1. AuLiRh6Pt4 (I4/mmm): DFT (PBEsol) bulk modulus 236 GPa
2. YLa2MgN (P4/mmm): DFT (PBEsol) density of states within about 0.2 eV of the Fermi level 1.143 states/eV per atom, shear modulus (Hill average) 29.67 GPa, Young's modulus (Hill average) 75.10 GPa, elastic constant C11 112.2 GPa, elastic constant C12 37.66 GPa, elastic constant C13 39.50 GPa
3. OsLuH6 (R-3m): DFT (PBEsol) bulk modulus 90 GPa
4. SnCu2BeS4 (I-42m): r2SCAN meta-GGA computed smallest direct gap 0.339 eV
5. K2AgNbO4 (I-4): HSE06 hybrid DFT lattice constant a 5.672 Å, lattice constant c 9.780 Å, density 3.620 g/cm³, mean distance to the nearest neighbour 2.117 Å, mean distance from K to its 4 nearest neighbours 2.671 Å
6. Ga3Rh6ZrHf2 (Immm): PET-MAD-S 1.6 (machine-learned potential) formation energy -0.94 eV/atom
7. Pb4SiGe3 (Pmm2): r2SCAN meta-GGA density of states within about 0.2 eV of the Fermi level 0.448 states/eV per atom
8. CsO (Immm): PET-OMAD-S (machine-learned potential) volume 25.1 Å³/atom [measured: volume 26.11 Å³/atom (diffraction)]